Compound  Space group  Case  observed  Theory  Remark  Result
HfO2 (hafnium oxide)  -  slab model of the (100) surface, approximately 9 Å thick, with Ti on the outermost Hf sites  -  hybrid DFT (HSE06)  -  computed energy gap 3.12 eV
HfSiO4 (hafnium silicate)  No. 69  -  -  DFT (r2SCAN)  doubtful  harmonic mean of the directional hole effective masses 1.774 m_e
Al5GaN6 (10-10)  No. 157  d_slab = 14.1 Å  -  HSE06@PBE  -  computed lowest direct band-gap energy E_dir 4.253 eV
CrB-type zirconium monosilicide  -  -  -  DFT-PBEsol  doubtful  ⟨vF⟩ 4.882 10⁵ m/s
chalcopyrite cadmium germanium phosphide (110)  -  d_slab = 8.1 Å  CdGeP2 (chalcopyrite, I-42d): electron affinity = 3.98 eV  revPBE  -  EA 4.21 eV
ordered Ge0.9Si0.1  No. 160  neutral germanium-site vacancy (site 5 of 9), supercell of 30 atoms, under silicon-rich conditions  -  DFT-PBEsol  doubtful  defect formation energy 2.33 eV
Ti3TaSi4  No. 47  neutral silicon-site vacancy (site 2 of 2), 32-atom host supercell  -  DFT-PBEsol  -  mean outward relaxation of the nearest neighbours around the defect -0.029 Å; largest host-atom relaxation distance 0.115 Å
Co2FeMnB2  No. 42  -  -  DFT (r2SCAN)  -  electronic DOS in a window of about ±0.4 eV centered on the Fermi energy 0.695 states/eV per atom; spin polarisation near the Fermi level -18.35 %; largest local spin magnetic moment μ_spin 2.325 μB
AlGaO3  No. 9  substitutional nitrogen on the oxygen site (next to 1 Al and 2 Ga), on 1 of 24 sublattice sites  -  DFT-PBEsol  -  length of lattice vector a 9.827 Å; length of lattice vector b 5.650 Å; c-axis lattice parameter 5.033 Å; doped-site bond distance d_avg, averaged over the 3 nearest neighbours 1.891 Å; volume change per atom 0.864 %
ZnHg2TeS2 (100)  No. 44  d_slab = 4.3 Å  -  DFT (r2SCAN)  -  EA 3.76 eV
Li2ZnGe  F-43m  -  volume = 14.28 Å³/atom (diffraction)  DFT-PBEsol  -  average volume per atom 14.2 Å^3/atom
ordered Ge0.5Si0.5O2  No. 14  neutral germanium antisite on the silicon site, relative to the pure elements, supercell of 36 atoms  -  MACE-MPA-0 (machine-learned potential)  -  defect formation energy 3.09 eV
ordered Sn0.5Ge2.5N4  No. 6  -  -  DFT-PBEsol  -  average volume per atom 13.0 Å^3/atom
Pb3MgSe4  No. 166  neutral lead self-interstitial, 32-atom host supercell  -  DFT (r2SCAN)  -  largest host-atom relaxation distance 0.625 Å
ordered Si2.5Ge0.5N4  No. 6  neutral germanium self-interstitial, 28-atom host supercell  -  PBE0@PBE  -  computed largest Eg near the Fermi energy 2.918 eV; computed E_LUMO − E_HOMO 2.183 eV
massicot (lead(II) oxide)  -  -  a = 5.876, b = 5.476, c = 4.743 Å (diffraction, on the paper's own axes), density = 9640 kg/m³ (yellow, 298 K)  PBE+D3(BJ)  -  length of lattice vector a 5.875 Å; length of lattice vector b 5.541 Å; c-axis lattice parameter 4.769 Å; density 9.550 g/cc; mean nearest-neighbor separation 2.250 Å; average layer-to-layer distance 5.875 Å
SnSb2Te4  No. 166  -  -  hybrid DFT (HSE06)  -  computed energy gap 0.32 eV
YB2C2  No. 127  -  -  LDA+SOC  -  electronic DOS in a window of about ±0.4 eV centered on the Fermi energy 0.165 states/eV per atom
CaN2  I4/mmm  (100) surface, 7.1 Å film  -  DFT-PBEsol  -  electronic DOS in a window of about ±0.2 eV centered on the Fermi energy 0.400 states/eV per atom
RuTaO4 (100)  No. 65  d_slab = 6.4 Å  -  DFT-PBE  -  electronic DOS in a window of about ±0.2 eV centered on the Fermi energy 0.805 states/eV per atom
ordered W0.25Mo0.75Se0.25Te1.75  No. 6  ultrathin sheet, 1 monolayer  -  PBE+D3(BJ)  -  electron work function 4.38 eV
WN (tungsten mononitride)  No. 186  (10-10)-oriented surface, d_slab = 7.5 Å  WN (phase not stated): work function = 5 eV  DFT-PBE  -  electron work function 4.33 eV
Al6Cu2Ru (10-10)  No. 164  d_slab = 3.5 Å  -  DFT (r2SCAN)  doubtful: it includes the strain energy of another functional's geometry  surface energy 1.62 J m-2
Al2AgCo (110)  No. 123  d_slab = 4.0 Å  -  DFT (LDA)  -  electronic DOS in a window of about ±0.2 eV centered on the Fermi energy 0.725 states/eV per atom; largest local spin magnetic moment μ_spin 0.133 μB
La4N3H2F  No. 10  -  -  PET-MAD-S 1.6 (machine-learned potential)  doubtful: the cell and its end members may not have kept one structure  energy relative to the composition-weighted average of La4N3F3 and La4N3H3 in their P2/m forms 6.670 meV atom⁻¹
24H-cadmium iodide  No. 156  -  CdI2 (phase not stated): band gap = 3.5 eV  PBE0@PBE  -  computed energy gap 3.90 eV
LiMg2  P63/mmc  (0001) surface, 22.7 Å film  -  PBE+D3(BJ)  -  electronic DOS in a window of about ±0.2 eV centered on the Fermi energy 0.438 states/eV per atom
Sb2SeTe2  R3m  sheet, 1 layer  -  PBE+D3(BJ)  -  mean nearest-neighbor separation 2.947 Å; thickness between the outermost atoms 7.286 Å; length of lattice vector a 4.159 Å
In3GaTe4  I-42m  (100) surface, 4.1 Å film  -  DFT (LDA)  -  VBM depth below vacuum 5.03 eV
ordered Sc0.8In0.2N (010)  No. 71  d_slab = 9.0 Å  -  DFT (r2SCAN)  -  EA 2.87 eV
Al9Nb3Ti4  No. 123  neutral aluminum antisite on the titanium site (site 2 of 3), relative to the pure elements, supercell of 32 atoms  -  MS2  doubtful: it includes the strain energy of another functional's geometry  defect formation energy 0.06 eV
InSc3YN5  No. 44  -  -  MACE-MPA-0 (machine-learned potential)  -  bulk elastic modulus 178 GPa